r2SCAN+D3 predicts that nantokite (copper monochloride) has an electronic permittivity of 4.53. When it is measured, the electronic permittivity is 3.7.

MS2 gives Na3WO4Cl (space group P4/nmm, no. 129) a lattice constant a of 7.467 Å and a lattice constant c of 5.307 Å. Experimentally, it has a = 7.518, c = 5.36 Å (293 K, diffraction).

DFT (LDA) gives chromium germanium carbide MAX phase a volume of 10.6 Å³ per atom.

DFT (PBE) predicts that Tl3AsS4 (space group Pnma, no. 62) has a volume of 30.3 Å³ per atom. When it is measured, the volume is 27.39 Å³/atom (diffraction).

r2SCAN+U gives Be3Mn4Si3O12S (space group P-43n) an energy of formation of -2.69 eV per atom.

revPBE+D3 predicts that lacunar spinel GaNb4S8 has an energy of formation of -1.08 eV per atom.

DFT (PBEsol) gives CsAg5Te3 (space group P42/mnm, no. 136) a volume of 26.2 Å³ per atom. When it is measured, the volume is 27.51 Å³/atom (diffraction).

DFT (PBEsol) gives Th3Si2 (space group P4/mbm, no. 127) a net moment of 0.00 μB per atom.

r2SCAN+rVV10 predicts that alpha-caesium chloride has a static permittivity of 6.7. In experiments on it, the static permittivity is 7.2 (infrared reflectivity oscillator fit).

mBJ predicts that chernovite-(Y) (yttrium orthoarsenate) (r2SCAN-optimized structure) has a calculated band gap of 6.23 eV.

DFT (r2SCAN) predicts that La3Si2 (space group P4/mbm, no. 127) has an energy of formation of -0.70 eV per atom.

DFT (PBE) predicts that Li2O (space group Fm-3m) has a volume of 8.2 Å³ per atom. Measurements on it find a volume of 8.18 Å³/atom (diffraction).

BLYP gives HoMnO3 (holmium manganite) (space group P63cm, no. 185) a lattice constant a of 6.193 Å and a lattice constant c of 11.576 Å. Measurements on it find a = 6.136, c = 11.42 Å (hexagonal, LuMnO3 type, 298 K, cooled from 1100 °C, X-ray diffraction).

r2SCANh gives Cs4Ge(P2Se6)2 (space group Pca21, no. 29) a volume of 34.2 Å³ per atom. Measurements on it find a volume of 32.01 Å³/atom (293 K, diffraction).

optB86b-vdW predicts that Ba2YCu4O8 (Y-124) (space group Cmmm, no. 65) has an energy of formation of -1.85 eV per atom.

DFT (PBE) gives Nb2AlC MAX phase (remark: without LO-TO splitting) a top optical phonon of 633 cm⁻¹.

r2SCAN+D4 predicts that ulexite (NaCaB5O6(OH)6·5H2O) has a lattice constant a of 6.579 Å, a lattice constant b of 8.694 Å, a lattice constant c of 12.698 Å, a cell angle α of 105.32 degrees, a cell angle β of 90.40 degrees and a cell angle γ of 108.64 degrees.

PBE0 predicts that LaOBr (space group P4/nmm) (on the r2SCAN structure) has a calculated least direct gap of 6.02 eV. In the lab, it shows an optical gap of 5.35 eV (powder, diffuse reflectance edge).

r2SCANh predicts that BaGa2Ge2O8 (space group P21/c) has a lattice constant a of 8.784 Å, a lattice constant b of 9.927 Å, a lattice constant c of 9.354 Å and a cell angle β of 90.34 degrees.

rev-vdW-DF2 predicts that rock-salt nickelous oxide has an elastic constant C33 of 366 GPa, an elastic constant C44 of 57.1 GPa and an elastic constant C66 of 57.1 GPa. In experiments on it, the C44 is 105 GPa.

B3LYP predicts that C40 vanadium disilicide (space group P6422, no. 181) has a Debye temperature of 787 K. As measured, it has a Debye temperature of 560 K (calorimetric).

RPBE predicts that Al2SiO4(OH)2 (space group Pnma, no. 62) has a lattice constant a of 9.114 Å, a lattice constant b of 8.737 Å and a lattice constant c of 4.770 Å.

DFT (r2SCAN) predicts that monoclinic magnesium wolframate has a cohesive energy of 6.16 eV per atom.

DFT (r2SCAN) gives Cs5P5Se12 (space group P-4, no. 81) a volume of 34.8 Å³ per atom. As measured, it has a volume of 33.46 Å³/atom (292 K, diffraction).